Calculations on Ca2Au7Sn intermetallic (#115) with DFT-r2SCAN yield a mean atomic volume of 22 Å³/atom.
Calculations on C18H15Cl3CoN2 (#2) with r2SCAN+rVV10 yield a mean atomic volume of 11 Å³/atom.
With DFT-r2SCAN, we obtain for TiNiPdPt (I-4m2) a mean atomic volume of 14 Å³/atom.
Calculations on strontium copper iron oxide (Sr3Cu2FeO9) (#164) with DFT-r2SCAN yield a mean atomic volume of 11 Å³/atom.
With DFT-r2SCAN, we obtain for La3CoIn intermetallic (#12) a mean atomic volume of 30 Å³/atom.
With DFT-r2SCAN, we obtain for strontium titanium nitride (SrTiN2) (#129) a mean atomic volume of 14 Å³/atom.
With DFT-r2SCAN, we obtain for hafnium tin boride (Hf3SnB) (#63) a mean atomic volume of 19 Å³/atom.
With r2SCAN+rVV10, we obtain for silver iodide (AgI4) (#1) a mean atomic volume of 39 Å³/atom.
Calculations on C16H15NO5S (P-1) with r2SCAN+rVV10 yield a mean atomic volume of 10 Å³/atom.
Calculations on Sc5Co4Cu intermetallic (#123) with DFT-r2SCAN yield a mean atomic volume of 16 Å³/atom.
Calculations on La5Mg intermetallic (#189) with DFT-r2SCAN yield a mean atomic volume of 35 Å³/atom.
Calculations on MoFe4Pt5 intermetallic (#123) with DFT-r2SCAN yield a mean atomic volume of 14 Å³/atom.
With DFT-r2SCAN, we obtain for Ag2PdCr2S6 (C2/m) a mean atomic volume of 20 Å³/atom.
With r2SCAN+U, we obtain for rubidium uranium chloride (Rb3UCl7) (#8) a mean atomic volume of 35 Å³/atom.
Calculations on C2H5LiO2 (#61) with r2SCAN+rVV10 yield a mean atomic volume of 8 Å³/atom. Measurements on C2H5LiO2 (Pbca) find a volume of 8.10 Å³/atom (295 K, diffraction).
With r2SCAN+U, we obtain for copper hafnium fluoride (CuHfF6) (#139) a mean atomic volume of 16 Å³/atom.
Calculations on silver fluoride (Ag5F) (#65) with DFT-r2SCAN yield a mean atomic volume of 16 Å³/atom.
With r2SCAN+rVV10, we obtain for Mn3TeS8 (R-3m) a mean atomic volume of 20 Å³/atom.
Calculations on BaGaBi2 intermetallic (#123) with r2SCAN+rVV10 yield a mean atomic volume of 31 Å³/atom.
Calculations on lanthanum rhodium antimonide (La2Rh5Sb2) (#123) with DFT-r2SCAN yield a mean atomic volume of 20 Å³/atom.
Calculations on SrLaSn6 intermetallic (#166) with DFT-r2SCAN yield a mean atomic volume of 28 Å³/atom.
Calculations on CsMgNpTe3 (Cmcm) with r2SCAN+rVV10 yield a mean atomic volume of 39 Å³/atom.
With DFT-r2SCAN, we obtain for Hf5FeZn4 (P4/mmm) a mean atomic volume of 17 Å³/atom.
Calculations on B2Rb2S7 (#15) with r2SCAN+rVV10 yield a mean atomic volume of 24 Å³/atom.
Calculations on Cs2O12TeW3 (#173) with DFT-r2SCAN yield a mean atomic volume of 16 Å³/atom. In the lab, it shows a volume of 16.03 Å³/atom (296 K, diffraction).
Calculations on Na2CuO2 (Immm) with DFT-r2SCAN yield a mean atomic volume of 13 Å³/atom.
Calculations on Zr2NiPtCu2In2 (P-4m2) with DFT-r2SCAN yield a mean atomic volume of 17 Å³/atom.
Calculations on YPd3Al2 intermetallic (#191) with DFT-r2SCAN yield a mean atomic volume of 17 Å³/atom.
Calculations on Zn2Mo3O8 (P63mc) with r2SCAN+U yield a mean atomic volume of 11 Å³/atom. Experiment gives it a volume of 11.03 Å³/atom (293 K, diffraction).
With DFT-r2SCAN, we obtain for AgZn5 intermetallic (#189) a mean atomic volume of 14 Å³/atom.
Calculations on SrCd2Cl6 (P-31m) with r2SCAN+rVV10 yield a mean atomic volume of 27 Å³/atom.
With r2SCAN+U, we obtain for silver plutonium oxide (Ag2PuO4) (#65) a mean atomic volume of 18 Å³/atom.